Cu2ZnSnTe3Se (Cm) / HSE06 hybrid DFT / calculated direct gap E_g^dir: 0.51 eV / calculated E_g^SOC: 0.24 eV
CaTiN2 (P4/nmm) / HSE06 hybrid DFT / calculated direct gap E_g^dir: 1.94 eV
scheelite-type zirconium orthogermanate / HSE06 hybrid DFT / calculated direct gap E_g^dir: 5.93 eV / calculated E_g^SOC: 5.78 eV
cubic La₂Pd₂O₇ (Fd3̄m, No. 227) / HSE06 hybrid DFT / calculated direct gap E_g^dir: 2.53 eV
wurtzite MgSe (P63mc) / HSE06 hybrid DFT / calculated direct gap E_g^dir: 3.68 eV; vs expt.: MgSe (zincblende, F-43m): band gap = 4.0 eV
monoclinic Tl₂CdTe₂ (P2₁/c, No. 14) / HSE06 hybrid DFT / calculated direct gap E_g^dir: 1.64 eV
Li4Zr3O8 (P2/c) / HSE06 hybrid DFT / calculated direct gap E_g^dir: 5.51 eV / calculated E_g^SOC: 5.44 eV
orthorhombic LiGdO₂ (Pnma, No. 62) / HSE06 hybrid DFT / calculated direct gap E_g^dir: 5.98 eV
AgCrP2S6 (C2/c) / HSE06 hybrid DFT / calculated direct gap E_g^dir: 1.88 eV; vs expt.: AgCrP2S6 (P2/c): optical gap = 1.32 eV (300 K, absorption onset from transmission and reflection)
monoclinic AgAlSeS (Cc, No. 9) / HSEsol / calculated direct gap E_g^dir: 2.61 eV / calculated E_g^SOC: 2.59 eV / ρ_calc: 4.59 g cm⁻³ / energy relative to competing phases: 4 meV/atom
rhombohedral Pb₄Ti₃TeO₁₃ (R3m, No. 160) / r²SCAN+U / calculated direct gap E_g^dir: 2.45 eV
hexagonal Ba₄Ta₂O₉ (P6̄, No. 174) / HSE06 hybrid DFT / calculated direct gap E_g^dir: 5.19 eV / ρ_calc: 6.72 g cm⁻³ / energy relative to competing phases: 19 meV/atom
trigonal TeSe (P3₁21, No. 152) / HSE06 hybrid DFT / calculated direct gap E_g^dir: 1.09 eV / calculated E_g^SOC: 0.86 eV; vs expt.: Se0.5Te0.5 (alloy, P3121): optical gap = 0.75 eV (approximate, nominal composition, optical absorption)
tetragonal Zn₅SeS₄ (I4̄m2, No. 119) / HSE06+D3 / calculated direct gap E_g^dir: 3.14 eV / calculated E_g^SOC: 3.06 eV / ρ_calc: 4.48 g cm⁻³ / energy relative to competing phases: 5 meV/atom
orthorhombic SrY₂Se₄ (Pnma, No. 62) / HSE06 hybrid DFT / calculated direct gap E_g^dir: 2.21 eV / calculated E_g^SOC: 2.13 eV
tetragonal Tl₂NbOF₅ (I4mm, No. 107) / HSE06+D3 / calculated direct gap E_g^dir: 5.67 eV / calculated E_g^SOC: 5.42 eV / ρ_calc: 5.41 g cm⁻³ / energy relative to competing phases: 29 meV/atom
tetragonal Li₂CdSiTe₄ (I4̄2m, No. 121) / HSE06 hybrid DFT / calculated direct gap E_g^dir: 2.12 eV / calculated E_g^SOC: 1.82 eV
triclinic dipotassium dimolybdate (P1̄, No. 2) / HSE06 hybrid DFT / calculated direct gap E_g^dir: 4.78 eV
InGa2AlO6 (Cm) / HSE06 hybrid DFT / calculated direct gap E_g^dir: 4.16 eV / ρ_calc: 5.67 g cm⁻³ / energy relative to competing phases: 47 meV/atom
monoclinic LaAg(CO₃)₂ (C2/c, No. 15) / HSE06 hybrid DFT / calculated direct gap E_g^dir: 5.01 eV / calculated E_g^SOC: 4.96 eV
orthorhombic NaErGeO₄ (Pnma, No. 62) / HSE06 hybrid DFT (remark: 4f levels left out) / calculated direct gap E_g^dir: 5.66 eV
rhombohedral Zn₂Ga₂O₅ (R3m, No. 160) / HSE06 hybrid DFT / calculated direct gap E_g^dir: 3.00 eV
orthorhombic InGaSeS₂ (Cmc2₁, No. 36) / HSE06 hybrid DFT / calculated direct gap E_g^dir: 2.79 eV / calculated E_g^SOC: 2.62 eV / ρ_calc: 4.24 g cm⁻³ / energy relative to competing phases: 6 meV/atom
monoclinic Bi₃SbTe₆ (P2₁/m, No. 11) / HSE06 hybrid DFT / calculated direct gap E_g^dir: 1.00 eV / calculated E_g^SOC: 0.51 eV